CdBeSi2P4 (I-4), in the unit cell of BeZnSi2P4 | mBJ | calculated E_g^dir 1.950 eV
Ga3In3As2P4 (Pmm2) | r2SCAN | electron effective mass 0.08 mₑ
Cu2MgSiS4 (I-42m), (001) biaxial strain, ε = +0.75% | LDA | energy relative to the unstrained structure 0.587 meV per atom | direction-averaged in-plane stress σ_ip (positive for tension) 0.761 GPa
Nb-W compound NbW (Pm-3m) | AM05 | volume per atom 16 Å³/atom
LiIn2BiI6 (lithium indium bismuth iodide) (R3) | HISS | elastic modulus C13 4.22 GPa | elastic modulus C33 12.15 GPa | elastic modulus C44 3.87 GPa | Hill-averaged Poisson ratio 0.279 | isotropic aggregate V_P 1.824 km/s | S-wave velocity of the polycrystalline material 1.009 km/s
rhombohedral CuLaO3, uniaxial [0001] strain of -1.2% | PET-OMat-S (machine-learned potential) | volume per atom 12 Å³/atom [lab value: unstrained CuLaO3 (R-3c): volume 11.54 Å³/atom (diffraction)]
CsAu2RhCl6 (cesium gold rhodium chloride) (R-3) | DD-RSH-CAM | calculated E_g^dir 4.131 eV
Mg-Sn compound MgSn2 (C2/c) | r2SCAN | volume per atom 25 Å³/atom
rock-salt GaN (Fm-3m), uniaxial [001] strain of +1% | PET-OMAD-S (machine-learned potential) | energy relative to the unstrained structure 0.706 meV per atom | σ_uniaxial (tensile > 0) 2.337 GPa
Mg2PtO4 (magnesium platinum oxide) (Cmmm) | B1WC | calculated E_g^dir 3.570 eV
ZrIrGe (zirconium iridium germanide) (P-6m2) | optB88-vdW | lowest optical phonon frequency at Γ (imaginary shown as negative) 105.7 cm^-1
V-Al compound V2Al (Cmcm), (010) biaxial strain, ε = +1% | HSE06 | volume per atom 14 Å³/atom